Sc2Se2Te (space group R-3m)
functional: DFT (LDA)
remark: without LO-TO splitting
highest zone-center phonon frequency: 280 cm-1

Cd₄Ca₄SiGe₃ (space group I4mm)
functional: DFT-r2SCAN
remark: without LO-TO splitting
highest zone-center phonon frequency: 233 cm-1

Sn₂ZnY (space group P4/nmm), under biaxial strain of +1% in the (001) plane, other dimensions fixed
functional: MACE-MPA-0 (machine-learned potential)
remark: without LO-TO splitting
highest zone-center phonon frequency: 160 cm-1

ZnAgPdSc (space group F4̄3m)
functional: DFT-HSE06
remark: without LO-TO splitting
highest zone-center phonon frequency: 222 cm-1

AlRuMnW (space group F4̄3m)
functional: MACE-MPA-0 (machine-learned potential)
remark: without LO-TO splitting
highest zone-center phonon frequency: 317 cm-1

Sn₂CSi₅ (space group Cmm2)
functional: DFT (LDA)
remark: without LO-TO splitting
highest zone-center phonon frequency: 580 cm-1

MnBa₂TeO₆ (space group Fm3̄m), under biaxial strain of +1.5% in the (001) plane, other dimensions fixed
functional: DFT-r2SCAN
remark: not the ground state; without LO-TO splitting
highest zone-center phonon frequency: 641 cm-1

Co₄Zr₃Ge₄ (space group Immm)
functional: PET-OMat-S (machine-learned potential)
remark: without LO-TO splitting
highest zone-center phonon frequency: 295 cm-1

scheelite-type zirconium orthosilicate, biaxially strained by +0.8% in the (001) plane
functional: DFT-PBEsol
remark: without LO-TO splitting
highest zone-center phonon frequency: 854 cm-1
observed: unstrained ZrSiO4 (I41/a): highest zone-centre phonon = 887 cm⁻¹ (298 K, Raman)

In4PAs2Sb (space group R3m)
functional: DFT-PBEsol
remark: without LO-TO splitting
highest zone-center phonon frequency: 301 cm-1

zinc-blende SiGe
functional: DFT-r2SCAN
remark: without LO-TO splitting
highest zone-center phonon frequency: 416 cm-1
observed: Si0.5Ge0.5 (diamond-type random alloy, Fd-3m): highest zone-centre phonon = 490 cm⁻¹ (film, 300 K, Raman scattering)

SnCd₂SiSb₄ (space group I4̄2m)
functional: DFT-PBEsol
remark: without LO-TO splitting
highest zone-center phonon frequency: 331 cm-1

CoTa₂ (space group I4/mcm)
functional: PET-OMat-S (machine-learned potential)
remark: without LO-TO splitting
highest zone-center phonon frequency: 301 cm-1

CrAu₂O₂ (space group P3̄m1), biaxially strained by +0.5% in the (0001) plane
functional: DFT-PBEsol
remark: without LO-TO splitting
highest zone-center phonon frequency: 552 cm-1

A15 V₃Ge, -1.5% axial strain along [001] at fixed cross-section
functional: DFT-r2SCAN
remark: without LO-TO splitting
highest zone-center phonon frequency: 297 cm-1

CuIrHf (space group Cmcm), biaxially strained by -1.5% in the (010) plane
functional: PET-MAD-S 1.6 (machine-learned potential)
remark: without LO-TO splitting
highest zone-center phonon frequency: 249 cm-1

C49 TiSi2 (space group Cmcm)
functional: DFT (LDA)
remark: without LO-TO splitting
highest zone-center phonon frequency: 472 cm-1

Sc3Te2Se (space group P-3m1), -4.5% uniaxial strain along [0001], other dimensions held
functional: MACE-MPA-0 (machine-learned potential)
remark: without LO-TO splitting
highest zone-center phonon frequency: 216 cm-1

Lu₂YMgO (space group P4/mmm)
functional: DFT-PBEsol
remark: without LO-TO splitting
highest zone-center phonon frequency: 387 cm-1

Sn₄ZnMg₇ (space group P4̄3m)
functional: DFT-HSE06
remark: without LO-TO splitting
highest zone-center phonon frequency: 285 cm-1

Zn₂Ni₃CoSc₆ (space group I4mm), under biaxial strain of +1.6% in the (001) plane, other dimensions fixed
functional: DFT-PBEsol
remark: without LO-TO splitting
highest zone-center phonon frequency: 270 cm-1

lithium hafnium chloride (space group R3̄), -3% axial strain along [112̄0] at fixed cross-section
functional: r2SCAN+D3(BJ)
remark: without LO-TO splitting
highest zone-center phonon frequency: 345 cm-1

Si3Sb4 (space group Fd-3m)
functional: DFT (LDA)
remark: without LO-TO splitting
highest zone-center phonon frequency: 305 cm-1

AlGaTi (space group P4/nmm)
functional: DFT-PBEsol
remark: without LO-TO splitting
highest zone-center phonon frequency: 372 cm-1